DFT results

Pb2HfTiO6 (P4/mmm) was studied in PBEsol, where its lattice constant a equals 4.035 Å, its lattice constant c equals 7.985 Å, its density equals 9.410 g/cm³, its mean distance to the nearest neighbour equals 2.137 Å, its shortest distance from O to its first shell of neighbours equals 1.912 Å and its longest distance from O to its first shell of neighbours equals 2.080 Å.
LaZrNO2 (Pmma) was studied in r2SCAN, where its density equals 6.349 g/cm³, its mean distance to the nearest neighbour equals 2.157 Å, its lattice constant a equals 5.995 Å, its lattice constant b equals 3.989 Å, its lattice constant c equals 6.041 Å and its mean distance from the Zr site to its 6 nearest neighbours equals 2.106 Å.
Within PBE, lithium niobate (#160) (remark: without LO-TO splitting) is found to have a highest zone-center phonon of 694 cm⁻¹. In the lab, LiNbO3 (R-3) shows a highest zone-centre phonon of 738 cm⁻¹ (powder, Raman scattering).
Within r2SCAN, Ge2Zn3As2O2 (I4/mmm) is found to have a volume of 16 Å³ per atom.
MnC2O6 (P21/c) (+2.4% biaxial strain in the (001) plane) was studied in LDA, where its calculated band gap equals 1.2 eV.
Within PBEsol, A15 Ta₃Au (#223) ((110) biaxial strain, ε = -1.5%) is found to have a volume of 17 Å³ per atom. In the lab, unstrained Ta3Au (Pm-3n) shows a volume of 17.78 Å³/atom (diffraction).
Within r2SCAN, KBiZr2O6 (I-42m) (at 4.5 GPa) is found to have a calculated band gap of 2.9 eV.
Zn₄SnGeSi₂N₈ (#1) ((001) biaxial strain, ε = -3%) was studied in PBE, where its energy relative to the unstrained cell equals 22.21 meV/atom and its mean in-plane stress, positive in tension equals -10.13 GPa.
Within PBE, PbSnHf₂O₆ (#123) is found to have a calculated band gap of 2.1 eV.
A sheet of Hf2Sn2TeS3Se4 was studied in PBE, where its electron affinity equals 5.7 eV.
Within MACE-MPA-0 (machine-learned potential), HfSiC₂ (#156) (ordering with P3m1 symmetry, 12% of pairs unlike) is found to have a volume of 13 Å³ per atom.
SrPbSn₂O₆ (#38) ([010] axis strained uniaxially by +3%) was studied in PBE, where its calculated band gap equals 1.3 eV.